Computed values

- orthorhombic Zn<sub>4</sub>H<sub>2</sub>SCl<sub>4</sub> [#36], temperature: 300: HSE06 lattice thermal conductivity along c at 300 K by the Boltzmann equation in HSE06 0.76 W/(m K)
- LiNbO2 [P63/mmc], temperature: 300: HSE06 lattice thermal conductivity along c at 300 K by the Boltzmann equation in HSE06 4.71 W/(m K)
- trigonal magnesium beryllium oxide MgBe<sub>7</sub>O<sub>8</sub> [#156], temperature: 300, grain: 20: HSE06 lattice thermal conductivity along c at 300 K by the Boltzmann equation in HSE06 56.32 W/(m K)
- Zr2Ta2O9 [P2/m], temperature: 300, grain: 20: HSE06 lattice thermal conductivity along c at 300 K by the Boltzmann equation in HSE06 3.50 W/(m K)
- La₄Ag₃AuTe₈ [P1, triclinic], temperature: 300: HSE06 lattice thermal conductivity along c at 300 K by the Boltzmann equation in HSE06 0.39 W/(m K)
- orthorhombic barium indium selenide BaIn<sub>4</sub>Se<sub>7</sub> [#31], temperature: 300: HSE06 lattice thermal conductivity along c at 300 K by the Boltzmann equation in HSE06 0.54 W/(m K)
- half-Heusler NbFeSb, temperature: 300: HSE06 lattice thermal conductivity along c at 300 K by the Boltzmann equation in HSE06 33.18 W/(m K) [expt.: thermal conductivity 17 W/(m K) (polycrystal, 295 K)]
- cubic BN [#216], temperature: 300: HSE06 lattice thermal conductivity along c at 300 K by the Boltzmann equation in HSE06 971.23 W/(m K), rise in the lattice thermal conductivity in HSE06 at 300 K with one isotope of each element 120.5 % [expt.: thermal conductivity 740 W/(m K) (cubic, 296 K)]
- Zn7O6S [C2], temperature: 300: HSE06 lattice thermal conductivity along c at 300 K by the Boltzmann equation in HSE06 23.60 W/(m K)
- GaO [Imm2], temperature: 300: HSE06 lattice thermal conductivity along c at 300 K by the Boltzmann equation in HSE06 35.32 W/(m K)
- orthorhombic potassium copper oxide KCuO<sub>2</sub> [#63], temperature: 300: HSE06 lattice thermal conductivity along c at 300 K by the Boltzmann equation in HSE06 14.83 W/(m K)
- hexagonal lead tin iridium oxide PbSnIr<sub>2</sub>O<sub>6</sub> [#176], temperature: 300: HSE06 lattice thermal conductivity along c at 300 K by the Boltzmann equation in HSE06 2.61 W/(m K)
- Li2O [Fm-3m], temperature: 300, grain: 20: HSE06 lattice thermal conductivity along c at 300 K by the Boltzmann equation in HSE06 20.81 W/(m K)
- tetragonal ZnGa<sub>2</sub>GeN<sub>4</sub> [#121], temperature: 300, grain: 2: HSE06 lattice thermal conductivity along c at 300 K by the Boltzmann equation in HSE06 92.67 W/(m K)
- rhombohedral SrW<sub>6</sub>Br<sub>6</sub>Cl<sub>8</sub> [#148], temperature: 300: HSE06 lattice thermal conductivity along c at 300 K by the Boltzmann equation in HSE06 0.38 W/(m K)
- La4LuBiV6O24 [C2], temperature: 300: HSE06 lattice thermal conductivity along c at 300 K by the Boltzmann equation in HSE06 1.43 W/(m K)
- stishovite (SiO<sub>2</sub>), temperature: 300: HSE06 lattice thermal conductivity along c at 300 K by the Boltzmann equation in HSE06 125.75 W/(m K) [expt.: thermal conductivity 80 W/(m K) (single crystal, 295 K, time-domain thermoreflectance)]
- orthorhombic Be<sub>3</sub>GeS<sub>5</sub> [#20], temperature: 300, grain: 20: HSE06 lattice thermal conductivity along c at 300 K by the Boltzmann equation in HSE06 25.10 W/(m K)
- YCo3O6 [Cmcm], temperature: 300: HSE06 lattice thermal conductivity along c at 300 K by the Boltzmann equation in HSE06 19.47 W/(m K)
- Cs₂HgSnTe₄ [I-42m, tetragonal], temperature: 300: HSE06 lattice thermal conductivity along c at 300 K by the Boltzmann equation in HSE06 0.82 W/(m K)
- orthorhombic ScAsS<sub>3</sub> [#62], temperature: 300: HSE06 lattice thermal conductivity along c at 300 K by the Boltzmann equation in HSE06 1.82 W/(m K)
- LuYO2S [P3m1], temperature: 300: HSE06 lattice thermal conductivity along c at 300 K by the Boltzmann equation in HSE06 8.39 W/(m K)
- cubic Cs<sub>2</sub>MoSiN<sub>4</sub> [#216], temperature: 300: HSE06 lattice thermal conductivity along c at 300 K by the Boltzmann equation in HSE06 7.17 W/(m K)
- tetragonal SiTe<sub>2</sub> [#122], temperature: 300: HSE06 lattice thermal conductivity along c at 300 K by the Boltzmann equation in HSE06 3.31 W/(m K)
- LiMg2AlSe4 [I-42m], temperature: 300: HSE06 lattice thermal conductivity along c at 300 K by the Boltzmann equation in HSE06 13.16 W/(m K)
- orthorhombic ZnGeN<sub>2</sub> [#26], temperature: 300: HSE06 lattice thermal conductivity along c at 300 K by the Boltzmann equation in HSE06 76.02 W/(m K)
- delafossite CuInO<sub>2</sub>, temperature: 300: HSE06 lattice thermal conductivity along c at 300 K by the Boltzmann equation in HSE06 41.92 W/(m K)
- Lu2CrTh3O12 [Cmme], temperature: 300: HSE06 lattice thermal conductivity along c at 300 K by the Boltzmann equation in HSE06 2.61 W/(m K)
- YNb3O6 [P-62m], temperature: 300: HSE06 lattice thermal conductivity along c at 300 K by the Boltzmann equation in HSE06 16.66 W/(m K)
- cubic magnesium beryllium sulfide Mg<sub>3</sub>BeS<sub>4</sub> [#215], temperature: 300: HSE06 lattice thermal conductivity along c at 300 K by the Boltzmann equation in HSE06 25.07 W/(m K)
- monoclinic cesium aluminum oxide Cs<sub>3</sub>AlO<sub>3</sub> [#14], temperature: 300: HSE06 lattice thermal conductivity along c at 300 K by the Boltzmann equation in HSE06 0.63 W/(m K)
- hexagonal KGaAl<sub>2</sub>SnP<sub>4</sub> [#186], temperature: 300: HSE06 lattice thermal conductivity along c at 300 K by the Boltzmann equation in HSE06 1.81 W/(m K)